First-principles data

We ran r2SCAN meta-GGA on Cu3CrTe2S2 in Cmm2 and found that its largest atomic magnetic moment is 1.91 μB, its spontaneous magnetization is 0.00 T, its unsigned degree of spin polarisation at E$_{F}$ is 0.00 % and its E(lowest non-FM order) − E(FM) is -7 meV per magnetic atom.

When tetragonal OsTe$_{4}$Tm$_{5}$ in I4/m, #87 is calculated with r²SCAN+rVV10 (remark: 4f moments left out), the largest atomic magnetic moment is 0.05 μB and the unsigned degree of spin polarisation at E$_{F}$ is 72 %.

We ran r²SCAN+rVV10 on orthorhombic FeSe$_{3}$Sn in Cccm, #66 and found that its largest atomic magnetic moment is 3.20 μB, its spontaneous magnetization is 0.00 T, its unsigned degree of spin polarisation at E$_{F}$ is 0.00 % and its E(lowest non-FM order) − E(FM) is -355 meV per magnetic atom.

We ran r²SCAN+U on inverse spinel Fe$_{2}$MnO$_{4}$ in P4$_{1}$22, #91 and found that its largest atomic magnetic moment is 4.12 μB, its spontaneous magnetization is 0.76 T and its E(lowest non-FM order) − E(FM) is -269.3 meV per magnetic atom. In experiments on Fe2MnO4 (Fd-3m), the saturation magnetisation is 0.5 T (298 K). In experiments on Fe2MnO4 (spinel, Fd-3m), the ordered moment is 4.6 μB (powder, for Mn, 4.2 K, mean over tetrahedral A site, about 81% Mn, rest Fe, neutron diffraction).

We ran HSE06 hybrid DFT on CuMg2NiO4 in Imma and found that its largest atomic magnetic moment is 1.71 μB, its spontaneous magnetization is 0.47 T and its E(lowest non-FM order) − E(FM) is 2 meV per magnetic atom.

We ran r²SCAN+U on CuCoB2O5 in P-1 and found that its largest atomic magnetic moment is 2.63 μB and its E(lowest non-FM order) − E(FM) is -5 meV per magnetic atom.

We ran r2SCAN meta-GGA on orthorhombic As$_{2}$K$_{2}$Nb in Ibam, #72 (remark: the magnetic order is undecided) and found that its largest atomic magnetic moment is 0.65 μB, its spontaneous magnetization is 0.00 T and its E(lowest non-FM order) − E(FM) is -0.5 meV per magnetic atom.

When tetragonal Ge$_{4}$Ni$_{17}$Se$_{4}$ in P4mm, #99 is calculated with r²SCAN+rVV10 (remark: the magnetic order is undecided), the largest atomic magnetic moment is 0.25 μB, the spontaneous magnetization is 0.03 T, the unsigned degree of spin polarisation at E$_{F}$ is 6 % and the E(lowest non-FM order) − E(FM) is 0.0 meV per magnetic atom.

We ran r2SCAN meta-GGA on hexagonal FeRu in P6$_{3}$/mmc, #194 and found that its largest atomic magnetic moment is 2.94 μB, its spontaneous magnetization is 0.00 T, its unsigned degree of spin polarisation at E$_{F}$ is 0.00 % and its E(lowest non-FM order) − E(FM) is -186.9 meV per magnetic atom.

When β-O$_{5}$PV$_{2}$ in I4$_{1}$/amd, #141 is calculated with r²SCAN+U, the largest atomic magnetic moment is 1.92 μB, the spontaneous magnetization is 0.65 T, the unsigned degree of spin polarisation at E$_{F}$ is 100 % and the E(lowest non-FM order) − E(FM) is 11.7 meV per magnetic atom. Experimentally, O5PV2 (C2/c) has an ordered moment of 1.4 μB (single crystal, for V, 4 K, single-crystal neutron diffraction). Experimentally, VP0.5O2.5 (alloy, C2/c) has a saturation moment per atom of 0.0775 μB (2 K, magnetisation).

We ran r2SCAN meta-GGA on orthorhombic CaIr$_{2}$O$_{5}$ in Pnma, #62 (remark: the magnetic order is undecided) and found that its largest atomic magnetic moment is 0.32 μB, its spontaneous magnetization is 0.00 T, its unsigned degree of spin polarisation at E$_{F}$ is 0.00 % and its E(lowest non-FM order) − E(FM) is -1 meV per magnetic atom.

We ran r2SCAN meta-GGA on rhombohedral Ga$_{3}$GeMn$_{4}$ in R3, #146 and found that its largest atomic magnetic moment is 3.44 μB, its spontaneous magnetization is 0.00 T, its unsigned degree of spin polarisation at E$_{F}$ is 0.00 % and its E(lowest non-FM order) − E(FM) is -32 meV per magnetic atom.

We ran r2SCAN meta-GGA on monoclinic CuF$_{6}$Pd$_{2}$ in P2$_{1}$/c, #14 and found that its largest atomic magnetic moment is 1.35 μB, its spontaneous magnetization is 0.00 T and its E(lowest non-FM order) − E(FM) is -82 meV per magnetic atom.

When monoclinic O$_{7}$Rh$_{2}$W in Pc, #7 is calculated with r²SCAN+rVV10 (remark: the magnetic order is undecided), the largest atomic magnetic moment is 0.42 μB, the spontaneous magnetization is 0.15 T, the unsigned degree of spin polarisation at E$_{F}$ is 9 % and the E(lowest non-FM order) − E(FM) is 0.0 meV per magnetic atom.

When tetragonal Co$_{4}$GaPt$_{4}$ in I4/mmm, #139 is calculated with r2SCAN meta-GGA, the largest atomic magnetic moment is 2.10 μB, the spontaneous magnetization is 0.84 T, the unsigned degree of spin polarisation at E$_{F}$ is 46 % and the E(lowest non-FM order) − E(FM) is 4 meV per magnetic atom.

When triclinic BaNi$_{2}$O$_{6}$Ti in P-1, #2 is calculated with r²SCAN+U (remark: the magnetic order is undecided), the largest atomic magnetic moment is 1.55 μB, the spontaneous magnetization is 0.21 T, the unsigned degree of spin polarisation at E$_{F}$ is 100 % and the E(lowest non-FM order) − E(FM) is 0.0 meV per magnetic atom.

We ran r2SCAN meta-GGA on SrNi4Si in Pnma (remark: the magnetic order is undecided) and found that its largest atomic magnetic moment is 0.40 μB, its spontaneous magnetization is 0.12 T, its unsigned degree of spin polarisation at E$_{F}$ is 22 % and its E(lowest non-FM order) − E(FM) is 1 meV per magnetic atom.

When orthorhombic Co$_{19}$IrY$_{4}$ in Immm, #71 is calculated with r2SCAN meta-GGA, the largest atomic magnetic moment is 1.89 μB, the spontaneous magnetization is 1.09 T, the unsigned degree of spin polarisation at E$_{F}$ is 66 % and the E(lowest non-FM order) − E(FM) is 51 meV per magnetic atom.

When CsCl-type AlCo is calculated with r2SCAN meta-GGA, the largest atomic magnetic moment is 0.59 μB, the spontaneous magnetization is 0.00 T, the unsigned degree of spin polarisation at E$_{F}$ is 0.00 % and the E(lowest non-FM order) − E(FM) is -21.2 meV per magnetic atom.

When infinite-layer CaCuO$_{2}$ is calculated with HSE06 hybrid DFT, the largest atomic magnetic moment is 0.65 μB and the spontaneous magnetization is 0.00 T. In the lab, CaCuO2 (P4/mmm) shows an ordered moment of 0.51 μB (for Cu).

When orthorhombic Fe$_{2}$LiNbP$_{2}$ in Pmma, #51 is calculated with GGA-PBEsol (remark: the magnetic order is undecided), the largest atomic magnetic moment is 0.28 μB, the spontaneous magnetization is 0.00 T, the unsigned degree of spin polarisation at E$_{F}$ is 0.00 % and the E(lowest non-FM order) − E(FM) is -1 meV per magnetic atom.

When rhombohedral As$_{8}$Ba$_{11}$Fe$_{6}$O$_{38}$ in R-3m, #166 is calculated with r²SCAN+U, the largest atomic magnetic moment is 3.64 μB, the spontaneous magnetization is 0.00 T and the E(lowest non-FM order) − E(FM) is -235 meV per magnetic atom.

When monoclinic Au$_{5}$Mn$_{2}$Pd$_{5}$ in C2/m, #12 is calculated with r2SCAN meta-GGA, the largest atomic magnetic moment is 4.27 μB, the spontaneous magnetization is 0.57 T, the unsigned degree of spin polarisation at E$_{F}$ is 3 % and the E(lowest non-FM order) − E(FM) is 7 meV per magnetic atom.

When MoTcBr7 in P-1 is calculated with r²SCAN+rVV10, the largest atomic magnetic moment is 2.08 μB, the spontaneous magnetization is 0.00 T and the E(lowest non-FM order) − E(FM) is -25 meV per magnetic atom.